Computed values

Compound & Space group & Theory & Remark & Result & measured \\
\hline
NaSnSb & No. 186 & DFT (r2SCAN) & - & G$_{Hill}$ 15.60 GPa; Young's modulus E in the Hill approximation 38.98 GPa; elastic stiffness coefficient c$_{11}$ 59.95 GPa; elastic stiffness coefficient c$_{12}$ 15.80 GPa; elastic stiffness coefficient c$_{13}$ 16.05 GPa & - \\
hexagonal-diamond Ge & No. 194 & DFT (LDA) & doubtful & G$_{Hill}$ 50.15 GPa; Young's modulus E in the Hill approximation 122.6 GPa; elastic stiffness coefficient c$_{11}$ 144.6 GPa; elastic stiffness coefficient c$_{12}$ 51.72 GPa; elastic stiffness coefficient c$_{13}$ 22.56 GPa; elastic stiffness coefficient c$_{33}$ 179.5 GPa & Ge (Fd-3m): shear modulus = 55.3 GPa, Young's modulus = 131.6 GPa (isotropic aggregate from single-crystal elastic constants) \\
cubic perovskite CsMgF$_3$ & - & PET-OMat-S (machine-learned potential) & - & G$_{Hill}$ 36.65 GPa; Young's modulus E in the Hill approximation 92.25 GPa; elastic stiffness coefficient c$_{11}$ 95.32 GPa; elastic stiffness coefficient c$_{12}$ 47.82 GPa; elastic stiffness coefficient c$_{44}$ 49.03 GPa; VRH Poisson's ratio 0.258 & - \\
cubic VN & - & GFN1-xTB (tight binding) & - & G$_{Hill}$ 44.64 GPa; Young's modulus E in the Hill approximation 122.7 GPa; elastic stiffness coefficient c$_{11}$ 215.6 GPa; elastic stiffness coefficient c$_{12}$ 136.9 GPa; elastic stiffness coefficient c$_{44}$ 48.59 GPa; VRH Poisson's ratio 0.375 & shear modulus = 142 GPa (NaCl type), Young's modulus = 357 GPa (NaCl type); VN (Fm-3m): C44 = 133 GPa (film, line-focus acoustic microscopy), Poisson's ratio = 0.256 (film, VRH average of measured elastic constants); VN (cubic, Fm-3m): C11 = 530 GPa (epitaxial single-crystal film on MgO(001), 1.2 um thick, SAW velocity directional variation), C12 = 142 GPa (epitaxial single-crystal film on MgO(001), 2.6 um thick, SAW velocity directional variation) \\
HfCrN$_2$ & No. 187 & PET-OMat-S (machine-learned potential) & - & G$_{Hill}$ 155.4 GPa; Young's modulus E in the Hill approximation 394.5 GPa; elastic stiffness coefficient c$_{11}$ 429.3 GPa; elastic stiffness coefficient c$_{12}$ 155.6 GPa; elastic stiffness coefficient c$_{13}$ 190.7 GPa; elastic stiffness coefficient c$_{33}$ 714.5 GPa & - \\
TaRhCo$_2$ & No. 123 & SevenNet-0 (machine-learned potential) & - & G$_{Hill}$ 53.92 GPa; Young's modulus E in the Hill approximation 149.7 GPa; elastic stiffness coefficient c$_{11}$ 304.4 GPa; elastic stiffness coefficient c$_{12}$ 203.9 GPa; elastic stiffness coefficient c$_{13}$ 185.4 GPa; elastic stiffness coefficient c$_{33}$ 260.9 GPa & - \\
RhCuAl$_2$ & No. 123 & PET-OMAD-S (machine-learned potential) & - & G$_{Hill}$ 64.07 GPa; Young's modulus E in the Hill approximation 168.7 GPa; elastic stiffness coefficient c$_{11}$ 211.7 GPa; elastic stiffness coefficient c$_{12}$ 117.9 GPa; elastic stiffness coefficient c$_{13}$ 136.1 GPa; elastic stiffness coefficient c$_{33}$ 178.0 GPa & - \\
La$_2$CoNiS$_6$ & No. 148 & MACE-MPA-0 (machine-learned potential) & - & G$_{Hill}$ 21.19 GPa; Young's modulus E in the Hill approximation 59.26 GPa; elastic stiffness coefficient c$_{11}$ 131.7 GPa; elastic stiffness coefficient c$_{12}$ 98.38 GPa; elastic stiffness coefficient c$_{13}$ 72.35 GPa; elastic stiffness coefficient c$_{33}$ 128.9 GPa & - \\
Zr$_2$AgIn & No. 99 & PET-OMat-S (machine-learned potential) & - & G$_{Hill}$ 14.12 GPa; Young's modulus E in the Hill approximation 40.09 GPa; elastic stiffness coefficient c$_{11}$ 91.22 GPa; elastic stiffness coefficient c$_{12}$ 87.94 GPa; elastic stiffness coefficient c$_{13}$ 83.66 GPa; elastic stiffness coefficient c$_{33}$ 81.89 GPa & - \\
MoCoCu$_2$ & No. 38 & SevenNet-0 (machine-learned potential) & - & G$_{Hill}$ 43.98 GPa; Young's modulus E in the Hill approximation 122.1 GPa; VRH Poisson's ratio 0.388; polycrystalline longitudinal elastic wave velocity v$_l$ 5.085 km/s; aggregate shear-wave velocity V$_S$ 2.174 km/s; Debye characteristic temperature from elastic data 314.6 K & - \\
W$_2$MoO$_9$ & No. 164 & MACE-MPA-0 (machine-learned potential) & - & G$_{Hill}$ 109.9 GPa; Young's modulus E in the Hill approximation 278.6 GPa; elastic stiffness coefficient c$_{11}$ 340.4 GPa; elastic stiffness coefficient c$_{12}$ 100.0 GPa; elastic stiffness coefficient c$_{13}$ 158.5 GPa; elastic stiffness coefficient c$_{33}$ 282.1 GPa & - \\
Cu3Au-type NbIr$_3$ & - & MACE-MPA-0 (machine-learned potential) & - & G$_{Hill}$ 202.3 GPa; Young's modulus E in the Hill approximation 514.5 GPa; elastic stiffness coefficient c$_{11}$ 607.4 GPa; elastic stiffness coefficient c$_{12}$ 259.0 GPa; elastic stiffness coefficient c$_{44}$ 223.5 GPa; VRH Poisson's ratio 0.271 & - \\